First-principles data

Formula, Space group, Case, Theory, Result, expt.
Ga4Se3S, "P3m1, #156", -, PBE+D3(BJ), mean distance to the nearest neighbour 2.436 Å; lattice constant a 3.728 Å; mean distance from the Ga site to its 4 nearest neighbours 2.444 Å, -
Cd3Hg2S4Se, "R3m, #160", -, PET-OMat-S (machine-learned potential), elastic constant C44 14.30 GPa; Poisson's ratio (Hill average) 0.350; longitudinal speed of sound in a polycrystal 3.514 km/s; transverse speed of sound in a polycrystal 1.689 km/s; elastic Debye temperature 187.9 K, -
GaAs, "Pa-3, #205", in the unit cell of InAs, LDA, computed band gap 0.00 eV, "unstrained GaAs (F-43m): band gap = 1.42 eV (300 K, bulk)"
anatase TiO2, "I41/amd, #141", "(100) in-plane biaxial strain of +3%, no out-of-plane cell relaxation", PBEsol, mean electron effective mass 0.62 electron masses, "unstrained TiO2 (anatase, I41/amd): electron mass = 1 m_e (single crystal)"
ScAlN2, "R-3m, #166", -, MACE-MPA-0 (machine-learned potential), energy relative to the P4/mmm order -122.6 meV/atom, -
Al2SeS, -, sheet, optB88-vdW, mean electron effective mass 0.55 electron masses, -
Al4PAs3, "Amm2, #38", -, B3LYP, computed smallest direct gap 2.752 eV, -
MgZnO2, "Cm, #8", uniaxially strained by -2.4% along [010], PBE, computed band gap 1.74 eV, "MgZnO2 (alloy, P63mc): band gap = 4.5 eV (film)"
TlNaLi2Cl6, "Pmm2, #25", at p = 4.5 GPa, vdW-DF2, volume 22.2 Å³ per atom, -
HfRuSi, F-43m, on the lattice of HfCoSi, WC, density of states within about 0.2 eV of the Fermi level 1.198 states/eV per atom; mean Fermi velocity 3.219 10⁵ m/s, -
MnFe2Pd3, "P4/mmm, #123", -, WC, density of states within about 0.2 eV of the Fermi level 0.729 states/eV per atom; spin polarisation near the Fermi level -59.88 %; largest spin moment on one atom 3.817 μB, -
Zr2SSeTe2, "P3m1, #156", "+2% uniaxial deformation along [1-100], cell otherwise fixed", PBE+D3(BJ), mean distance to the nearest neighbour 2.727 Å; shortest distance from S to its first shell of neighbours 2.559 Å; longest distance from S to its first shell of neighbours 2.566 Å, -
Al4P2AsSb, "Pm, #6", -, r2SCAN, lowest optical phonon at the zone centre (negative if imaginary) 64.16 cm⁻¹, -
LaSc2BiO6, "R3, #146", -, PBEsol, hole mass (harmonic mean over directions) 9.059 m_e; shear modulus (Hill average) 64.66 GPa; Young's modulus (Hill average) 165.7 GPa; elastic constant C11 258.8 GPa; elastic constant C12 127.1 GPa, -
β-TiBr3, "P63/mcm, #193", -, PBE, net magnetic moment 0.06 μB per atom, -
Al3PAsSb, Cm, -, PBE+D3(BJ), formation energy -0.33 eV per atom, -
LiZnVS4, "I-4, #82", at p = 0.5 GPa, PBE, computed band gap 0.67 eV, -
BaTiO3, "Amm2, #38", "biaxial ε∥ = +1.2%, (001) plane", LDA, "energy relative to the unstrained cell 4.154 meV/atom; mean in-plane stress, positive in tension 4.412 GPa", -
Ta3Ni3Ge2Si, "P-6, #174", -, LDA (VWN), computed band gap 0.00 eV, -
Cd3Hg3S5Se, "Cm, #8", -, Stillinger-Weber (force field), volume 25.5 Å³ per atom, -
Ge2V2Te5, P3m1, -, PBEsol, computed band gap 0.00 eV, -
Ba2SrTi3O9, "Pm, #6", -, r²SCAN+rVV10, mean electron effective mass 0.73 electron masses, -
WTeO6, -, nanosheet, PBEsol, mean distance to the nearest neighbour 1.846 Å; height between the outermost atoms 6.472 Å; lattice constant a 3.764 Å; lattice constant b 3.765 Å; mean distance from the Te site to its 5 nearest neighbours 1.935 Å, -
InSb, "I-4m2, #119", in the unit cell of GaSb, PBEsol, computed band gap 0.00 eV, "unstrained InSb (zincblende, F-43m): band gap = 0.18 eV (298 K)"